Simulation summary

- hexagonal VSi$_2$: DFT-r2SCAN ΔH$_f$ -0.5 eV per atom; vs experiment: formation enthalpy -30 kcal/mol (298 K)
- β-cristobalite-type GeO2 (I-42d): DFT-r2SCAN mean phonon thermal conductivity κ$_{ph}$ at a temperature of 300 K 12.09 W/(m K), 300 K lattice thermal conductivity (LTC) transverse to the c axis 13.50 W/(m K), c-axis lattice thermal conductivity at room temperature 9.280 W/(m K), isotopically pure lattice thermal conductivity κ$_{pure}$ at room temperature, averaged over x, y and z 12.27 W/(m K); vs experiment: GeO2 (P42/mnm): thermal conductivity 52.9 W/(m K) (film, 1100 nm, along c, 300 K, time-domain thermoreflectance)